Computed values

MgCuZn2 [No. 225] by DFT (PBEsol) → D_calc 6.394 g cm⁻³, mean nearest-neighbour distance 2.642 angstrom, lattice parameter a 6.101 angstrom, mean bond length between the Cu site and its 8 nearest neighbours 2.642 angstrom
CaO2 (calcium dioxide) [No. 139] by DFT (PBEsol) → D_calc 3.349 g cm⁻³, mean nearest-neighbour distance 1.805 angstrom, lattice parameter a 3.255 angstrom, unit cell dimension c 6.744 angstrom, mean bond length between the Ca site and its 10 nearest neighbours 2.461 angstrom; vs experiment: density 3.23 g/cm³, a = 3.54, c = 5.91 Å (C11)
Heusler FeCo2Ge [No. 225] by DFT (PBEsol) → D_calc 8.998 g cm⁻³, mean nearest-neighbour distance 2.453 angstrom, lattice parameter a 5.666 angstrom, mean bond length between the Ge site and its 8 nearest neighbours 2.453 angstrom; vs experiment: a = 5.743 Å (powder X-ray diffraction)
ZnCdTe2 [P-4m2] by DFT (PBEsol) → D_calc 5.805 g cm⁻³, mean nearest-neighbour distance 2.685 angstrom, lattice parameter a 4.429 angstrom, unit cell dimension c 6.316 angstrom, mean bond length between the Zn site and its 4 nearest neighbours 2.648 angstrom